DFT results

We ran DFT-r2SCAN on double perovskite F$_6$GaK$_2$Na and found that its mean electronic relative permittivity is 2.004, its long-wavelength refractive index (mean over directions) is 1.416 and its birefringence (extraordinary less ordinary index) is 0.000.
When orthorhombic magnesium silicon nitride (#33) is calculated with optB88-vdW, the computed smallest direct gap is 4.531 eV. When MgSiN2 (Pna21) is measured, the smallest direct gap is 6.35 eV (film, optical transmittance).
We ran DFT-PBEsol on tetragonal Br$_3$ClF$_4$Rb$_2$Sc$_2$ (#107) (remark: without LO-TO splitting) and found that its highest zone-center phonon is 554 cm-1.
When triclinic AsB$_2$K$_6$P$_2$Sb (#1) is calculated with TASK, the computed band gap is 2.83 eV.
We ran DD-RSH-CAM on spinel cadmium indate (+2.4% biaxial strain in the (111) plane, other dimensions held) and found that its computed smallest direct gap is 3.405 eV.
When tetragonal manganese aluminum (#123) (at 5 GPa) is calculated with DFT-r2SCAN, the magnetic moment is 1.54 μB/atom.
When orthorhombic MoN$_3$Y (#40) (-1.5% biaxial strain in the (010) plane) is calculated with MN15, the computed smallest direct gap is 4.187 eV.
When monoclinic AsBi$_2$SbSc$_4$ (#10) is calculated with r2SCAN+SOC, the density of states within about 0.2 eV of the Fermi level is 0.184 states/eV per atom.